{"formula": "beta′-CuZn", "case": "under an applied pressure of 4 GPa", "xc": "PBEsol", "electron-phonon coupling parameter": 0.286, "average distance an electron travels between collisions at room temperature [nm]": 18.37}
{"formula": "C15 LaRh2", "sg": "Fd-3m", "xc": "r²SCAN", "electron-phonon coupling parameter": 0.323, "average distance an electron travels between collisions at room temperature [nm]": 6.676}
{"formula": "Ta (tantalum)", "sg": "Im-3m", "case": "under an applied pressure of 1.5 GPa", "xc": "r²SCAN", "electron-phonon coupling parameter": 1.004, "average distance an electron travels between collisions at room temperature [nm]": 3.442, "measured": "Ta (Im-3m) at ambient pressure: electron–phonon coupling constant = 0.65 (by McMillan's formula, from Tc and Debye temperature, mu* = 0.13)"}
{"formula": "cubic Laves phase SrPd2", "xc": "PBEsol", "electron-phonon coupling parameter": 0.152, "average distance an electron travels between collisions at room temperature [nm]": 11.06}
{"formula": "B2 TiOs", "sg": "Pm-3m", "case": "at the lattice parameters of TiMo", "xc": "r²SCAN", "electron-phonon coupling parameter": 0.080, "average distance an electron travels between collisions at room temperature [nm]": 53.11}
{"formula": "body-centered cubic lithium", "case": "initial space group I-43d", "xc": "PBEsol", "electron-phonon coupling parameter": 0.456, "average distance an electron travels between collisions at room temperature [nm]": 11.48, "measured": "Li (phase not stated): electron–phonon coupling constant = 0.4 (recommended thermodynamic lambda)"}
{"formula": "rock salt indium monotelluride", "case": "under an applied pressure of 8 GPa", "xc": "r²SCAN", "electron-phonon coupling parameter": 0.469, "average distance an electron travels between collisions at room temperature [nm]": 10.49, "measured": "InTe (cubic rocksalt, Fm-3m) at ambient pressure: electron–phonon coupling constant = 0.63 (by McMillan's formula, specific heat with McMillan formula)"}
{"formula": "Be (beryllium)", "sg": "P6_3/mmc", "case": "under biaxial strain of -0.75% in the (10-10) plane", "xc": "PBEsol", "electron-phonon coupling parameter": 0.169, "average distance an electron travels between collisions at room temperature [nm]": 62.95, "measured": "unstrained Be (P63/mmc): electron–phonon coupling constant = 0.24 (crystalline state)"}
{"formula": "B2 MgY", "sg": "Pm-3m", "xc": "PBEsol", "electron-phonon coupling parameter": 0.539, "average distance an electron travels between collisions at room temperature [nm]": 2.666}
{"formula": "beta′-AuZn", "case": "under an applied pressure of 20 GPa", "xc": "r²SCAN", "electron-phonon coupling parameter": 0.364, "average distance an electron travels between collisions at room temperature [nm]": 18.48}
{"formula": "L12 ScGa3", "sg": "Pm-3m", "case": "under biaxial strain of -2.25% in the (111) plane", "xc": "PBEsol", "remark": "doubtful", "electron-phonon coupling parameter": 0.472, "measured": "unstrained ScGa3 (Pm-3m): electron–phonon coupling constant = 0.45 (by McMillan's formula, inverted McMillan formula from Tc and the Debye temperature)"}
{"formula": "NiSi2", "sg": "Fm-3m", "case": "at 20 GPa", "xc": "PBEsol", "remark": "doubtful", "electron-phonon coupling parameter": 0.254}
{"formula": "CaCd", "sg": "Pm-3m", "case": "at the lattice parameters of SrCd", "xc": "r²SCAN", "electron-phonon coupling parameter": 0.530, "average distance an electron travels between collisions at room temperature [nm]": 7.150}
{"formula": "TiN (titanium nitride)", "case": "under biaxial strain of +1% in the (110) plane, other dimensions fixed", "xc": "PBEsol", "electron-phonon coupling parameter": 0.710, "average distance an electron travels between collisions at room temperature [nm]": 3.945}
{"formula": "fcc Ca", "sg": "Fm-3m", "case": "at 2 GPa", "xc": "PBEsol", "remark": "doubtful", "electron-phonon coupling parameter": 0.168, "average distance an electron travels between collisions at room temperature [nm]": 13.47}
{"formula": "C15 TaV2", "sg": "Fd-3m", "case": "under an applied pressure of 6 GPa", "xc": "r²SCAN", "remark": "doubtful", "electron-phonon coupling parameter": 1.045, "average distance an electron travels between collisions at room temperature [nm]": 1.500}
{"formula": "L12 NbRh3", "xc": "PBEsol", "electron-phonon coupling parameter": 0.241, "average distance an electron travels between collisions at room temperature [nm]": 13.36}
{"formula": "A15 Zr3Sn", "sg": "Pm-3n", "xc": "PBEsol", "remark": "doubtful", "electron-phonon coupling parameter": 1.058, "average distance an electron travels between collisions at room temperature [nm]": 1.290}
{"formula": "rock-salt ZrN", "sg": "Fm-3m", "case": "at 10 GPa", "xc": "PBEsol", "electron-phonon coupling parameter": 0.645, "average distance an electron travels between collisions at room temperature [nm]": 6.920, "measured": "ZrN (Fm-3m) at ambient pressure: electron–phonon coupling constant = 0.6266 (by McMillan's formula)"}
{"formula": "NbTa", "sg": "Pm-3m", "case": "at the lattice parameters of NbW", "xc": "r²SCAN", "electron-phonon coupling parameter": 1.115, "average distance an electron travels between collisions at room temperature [nm]": 3.446, "measured": "unstrained NbTa (alloy, Im-3m): electron–phonon coupling constant = 0.78 (by McMillan's formula, from measured Tc and Debye temperature)"}
{"formula": "3R-calcium disilicide", "sg": "R-3m", "xc": "PBEsol", "remark": "doubtful: the k-mesh, or the interpolation on it, may be too coarse", "electron-phonon coupling parameter": 0.166}
{"formula": "TaMo3", "sg": "Cmmm", "xc": "PBEsol", "electron-phonon coupling parameter": 0.269, "average distance an electron travels between collisions at room temperature [nm]": 18.03}
{"formula": "Pt (platinum)", "case": "applied [110]–[001] shear of +3.6%", "xc": "PBEsol", "electron-phonon coupling parameter": 0.551, "average distance an electron travels between collisions at room temperature [nm]": 5.994, "measured": "unstrained Pt (Fm-3m): electron–phonon coupling constant = 0.6 (empirical, from tunnelling, Tc and specific heat)"}
{"formula": "rock-salt LaSb", "sg": "Fm-3m", "xc": "PBEsol", "remark": "doubtful", "electron-phonon coupling parameter": 0.083, "average distance an electron travels between collisions at room temperature [nm]": 27.06}